DFT results

## monoclinic TaVNb₂O₁₀ (Cm, monoclinic)
DFT-PBEsol results
mean atomic volume: 13.2 Å³/atom

## triclinic SbI₃Cl₈ (P1̄, triclinic), +0.5% uniaxial strain along [100]
PBE+D3(BJ) results
mean atomic volume: 32.0 Å³/atom
expt.: unstrained SbI3Cl8 (P-1): volume = 31.29 Å³/atom (diffraction)

## orthorhombic lanthanum aluminate (LaAlO₃) (Imma, orthorhombic), at 2 GPa
DFT-PBEsol results
mean atomic volume: 10.7 Å³/atom
expt.: LaAlO3 (Pm-3m) at ambient pressure: volume = 11.11 Å³/atom (diffraction)

## hexagonal CrPI (P6̄m2, hexagonal)
rev-vdW-DF2 results
mean atomic volume: 24.1 Å³/atom

## rhombohedral ordered Ta₀.₅Nb₀.₅C (R3̄m, rhombohedral), at 1.5 GPa
DFT-PBEsol results
mean atomic volume: 10.9 Å³/atom

## γ-Si3N4 (Fd-3m)
MS2 results
mean atomic volume: 8.2 Å³/atom
expt.: Si3N4 (P63/m): volume = 10.40 Å³/atom (295 K, diffraction)

## InSbTe4 (Cmmm)
DFT-PBE results
mean atomic volume: 37.8 Å³/atom

## trigonal NbWSe₂Te₂ (P3m1, trigonal), -1% biaxial strain in the (0001) plane
PBE+D3(BJ) results
mean atomic volume: 22.1 Å³/atom

## trigonal Si₆GeC₅ (P31m, trigonal)
DFT-PBE results
mean atomic volume: 12.0 Å³/atom

## rhombohedral ZnAuInO₄ (R3m, rhombohedral)
MACE-MPA-0 (machine-learned potential) results
mean atomic volume: 13.6 Å³/atom

## CdIn2Se4 (I-42m), -1.2% biaxial strain in the (001) plane
MACE-MPA-0 (machine-learned potential) results
mean atomic volume: 30.2 Å³/atom

## SnSi3O8 (Fmm2), at 2 GPa
WC results
mean atomic volume: 19.7 Å³/atom

## orthorhombic Ag₆AlBi (Pmm2, orthorhombic), +1.5% uniaxial strain along [010]
DFT-PBE results
mean atomic volume: 19.3 Å³/atom

## cubic GeNiSi (F4̄3m, cubic), -2% biaxial strain in the (001) plane
DFT-PBEsol results
mean atomic volume: 14.0 Å³/atom

## monoclinic Na₄B₂O₅ (C2/c, monoclinic)
PET-MAD-S 1.6 (machine-learned potential) results
mean atomic volume: 11.1 Å³/atom
expt.: volume = 11.42 Å³/atom (diffraction)

## trigonal Mo₃Si₅C₈ (P3m1, trigonal), +2% biaxial strain in the (10-10) plane
PET-OMAD-S (machine-learned potential) results
mean atomic volume: 11.5 Å³/atom

## NaLiCu2O4 (P-1)
DFT-PBE results
mean atomic volume: 11.0 Å³/atom

## SiSn3Se8 (Cmmm), at 1 GPa
DFT-PBEsol results
mean atomic volume: 24.8 Å³/atom

## monoclinic Ag₂Cu₃AuSn₂ (Pm, monoclinic), +1% biaxial strain in the (001) plane
DFT-PBE results
mean atomic volume: 17.2 Å³/atom

## Fe3Mn6GeSi2 (P-3m1)
DFT-PBEsol results
mean atomic volume: 10.8 Å³/atom

## trigonal Cd₂FeClBr₅ (P3m1, trigonal), -0.75% biaxial strain in the (0001) plane
rVV10 results
mean atomic volume: 27.0 Å³/atom

## In2GaAs3 (P3m1)
r2SCAN+D4 results
mean atomic volume: 26.3 Å³/atom

## 4H-silicon carbide
PET-OMAD-S (machine-learned potential) results
mean atomic volume: 10.4 Å³/atom
expt.: SiC (24-layer polytype, R3m): volume = 10.37 Å³/atom (diffraction)

## LiGaSe2 (I-42d)
DFT-PBE results
mean atomic volume: 24.2 Å³/atom
expt.: LiGaSe2 (Pna21): volume = 22.98 Å³/atom (diffraction)

## trigonal Ti₂CN (P3̄m1, trigonal)
DFT-r2SCAN results
mean atomic volume: 9.8 Å³/atom

## orthorhombic CoPbGe₂O₇ (Cmcm, orthorhombic)
PBE+U results
mean atomic volume: 14.7 Å³/atom

## hexagonal NbWTe₄ (P6̄m2, hexagonal), -1% biaxial strain in the (0001) plane
rev-vdW-DF2 results
mean atomic volume: 25.7 Å³/atom

## monoclinic CoIrNi₂Si₄ (Pm, monoclinic)
DFT-PBE results
mean atomic volume: 12.8 Å³/atom

## rhombohedral ordered Si₃.₅Ge₀.₅C₃ (R3m, rhombohedral)
rev-vdW-DF2 results
mean atomic volume: 12.0 Å³/atom

## trigonal Al₃PAsSb (P3m1, trigonal)
PET-OMAD-S (machine-learned potential) results
mean atomic volume: 23.9 Å³/atom

## Mo2CuNiAl8 (P4/mmm), -3.6% biaxial strain in the (100) plane
DFT-PBEsol results
mean atomic volume: 16.6 Å³/atom

## Ba2CdHgS4 (Pmn21)
MACE-MPA-0 (machine-learned potential) results
mean atomic volume: 28.8 Å³/atom